We ran r2SCAN on ScZrZnCd (space group I4/mmm) (on the lattice of YZrZnCd) (remark: without LO-TO splitting) and found that its highest-frequency Γ mode without LO–TO splitting is 208 cm⁻¹.
We ran r2SCAN on Ca₂ScO₃Cl (space group P4/nmm) (remark: without LO-TO splitting) and found that its highest-frequency Γ mode without LO–TO splitting is 704 cm⁻¹.
We ran r2SCAN on Ba₂ZrPbO₆ (space group Fm3̄m) (ε_[111] = -0.5%, uniaxial) (remark: without LO-TO splitting) and found that its highest-frequency Γ mode without LO–TO splitting is 753 cm⁻¹.
When Sc₆AlGaSi₄ (space group C2/m) (biaxially strained by +0.8% in the (001) plane) is calculated with PBEsol (remark: without LO-TO splitting), the highest-frequency Γ mode without LO–TO splitting is 389 cm⁻¹.
We ran PBEsol on Ru₂Si (space group P6̄2m) (remark: without LO-TO splitting) and found that its highest-frequency Γ mode without LO–TO splitting is 469 cm⁻¹.
We ran PBEsol on CoNiB₂ (space group Pmn2₁) (remark: without LO-TO splitting) and found that its highest-frequency Γ mode without LO–TO splitting is 773 cm⁻¹.
When SnCd₂SSe₂ (space group P3m1) is calculated with PBEsol (remark: without LO-TO splitting), the highest-frequency Γ mode without LO–TO splitting is 206 cm⁻¹.
When Ni₃Ag (space group Pm3̄m) is calculated with SevenNet-0 (machine-learned potential) (remark: without LO-TO splitting), the highest-frequency Γ mode without LO–TO splitting is 204 cm⁻¹.
When MgAuPd2 (space group P4/mmm) is calculated with PET-OMat-S (machine-learned potential) (remark: without LO-TO splitting), the highest-frequency Γ mode without LO–TO splitting is 226 cm⁻¹.
When BaPdAgSnGe (space group Imm2) is calculated with HSE06 (remark: without LO-TO splitting), the highest-frequency Γ mode without LO–TO splitting is 183 cm⁻¹.
We ran PBEsol on ThO2 (space group Fm-3m) (at 6 GPa) (remark: without LO-TO splitting) and found that its highest-frequency Γ mode without LO–TO splitting is 470 cm⁻¹. Measurements on ThO2 (Fm-3m) find a highest zone-centre phonon of 466 cm⁻¹ (by Raman spectroscopy, on a single crystal).
We ran BEEF-vdW on MnFeCoSi (space group F-43m) (remark: without LO-TO splitting) and found that its highest-frequency Γ mode without LO–TO splitting is 324 cm⁻¹.
We ran r2SCAN on GaAl2P3 (space group Imm2) (at 2 GPa) (remark: without LO-TO splitting) and found that its highest-frequency Γ mode without LO–TO splitting is 460 cm⁻¹.
When BeCd3S2Se2 (space group R3m) is calculated with r2SCAN (remark: without LO-TO splitting), the highest-frequency Γ mode without LO–TO splitting is 592 cm⁻¹.
We ran PBEsol on SnGe₂C (space group R3m) (remark: without LO-TO splitting) and found that its highest-frequency Γ mode without LO–TO splitting is 595 cm⁻¹.
We ran PBEsol on Ta₂TiSi₃C₆ (space group P3m1) (remark: without LO-TO splitting) and found that its highest-frequency Γ mode without LO–TO splitting is 769 cm⁻¹.
When cubic Cu₃N (biaxially strained by +0.75% in the (001) plane) is calculated with PBEsol (remark: without LO-TO splitting), the highest-frequency Γ mode without LO–TO splitting is 687 cm⁻¹. When Cu3N (cubic anti-ReO3, Pm-3m) is measured, the highest zone-centre phonon is 629.1 cm⁻¹ (film, FTIR reflectivity and transmissivity).
We ran r2SCAN on PdSn₂ (space group Fm3̄m) (ε_[001] = -3%, uniaxial) (remark: without LO-TO splitting) and found that its highest-frequency Γ mode without LO–TO splitting is 144 cm⁻¹.
When Y₂Ga₂AlAs₅ (space group R3m) is calculated with PBEsol (remark: without LO-TO splitting), the highest-frequency Γ mode without LO–TO splitting is 348 cm⁻¹.
When HfNbS2Te2 (space group P3m1) is calculated with rVV10 (remark: without LO-TO splitting), the highest-frequency Γ mode without LO–TO splitting is 301 cm⁻¹.
We ran vdW-DF2 on SrAg3Si2 (space group P6/mmm) (remark: without LO-TO splitting) and found that its highest-frequency Γ mode without LO–TO splitting is 187 cm⁻¹.
When γ-TaNO (biaxially strained by -2.4% in the (001) plane) is calculated with r2SCAN (remark: without LO-TO splitting), the highest-frequency Γ mode without LO–TO splitting is 1018 cm⁻¹. Experiment gives unstrained TaNO (P21/c) a highest zone-centre phonon of 835 cm⁻¹ (powder, Raman at ambient conditions).
We ran PBEsol on SrCaZr2N4 (space group P4mm) (on the lattice of SrCaTi2N4) (remark: without LO-TO splitting) and found that its highest-frequency Γ mode without LO–TO splitting is 888 cm⁻¹.
When RbBrCl₂ (space group R3̄m) is calculated with PET-MAD-S 1.6 (machine-learned potential) (remark: without LO-TO splitting), the highest-frequency Γ mode without LO–TO splitting is 267 cm⁻¹.
When TiGe (space group P6̄m2) (with the lattice vectors of SnGe) is calculated with PET-OMat-S (machine-learned potential) (remark: without LO-TO splitting), the highest-frequency Γ mode without LO–TO splitting is 276 cm⁻¹.
We ran PBEsol on Ag₃SiF₇ (space group Cm) (biaxially strained by +1.5% in the (100) plane) (remark: without LO-TO splitting) and found that its highest-frequency Γ mode without LO–TO splitting is 691 cm⁻¹.
When BaSrMgAs₂ (space group Cmc2₁) (pressure: 1.5 GPa) is calculated with r2SCAN (remark: without LO-TO splitting), the highest-frequency Γ mode without LO–TO splitting is 281 cm⁻¹.
When Mg₂HfZr₇Zn₂ (space group I4mm) (ε_[001] = +3%, uniaxial) is calculated with r2SCAN (remark: without LO-TO splitting), the highest-frequency Γ mode without LO–TO splitting is 225 cm⁻¹.
We ran PBEsol on GeS₂ (space group I4₁/amd) (remark: without LO-TO splitting) and found that its highest-frequency Γ mode without LO–TO splitting is 422 cm⁻¹.
We ran r2SCAN+rVV10 on VHf₂S₂Se₄ (space group C2) (with the lattice vectors of SnHf₂S₂Se₄) (remark: without LO-TO splitting) and found that its highest-frequency Γ mode without LO–TO splitting is 302 cm⁻¹.
When MoCdInF₆ (space group P312) is calculated with vdW-DF-cx (remark: without LO-TO splitting), the highest-frequency Γ mode without LO–TO splitting is 464 cm⁻¹.
We ran r2SCAN on TaRh₂ (space group Cmmm) (biaxially strained by -1.6% in the (001) plane) (remark: without LO-TO splitting) and found that its highest-frequency Γ mode without LO–TO splitting is 245 cm⁻¹.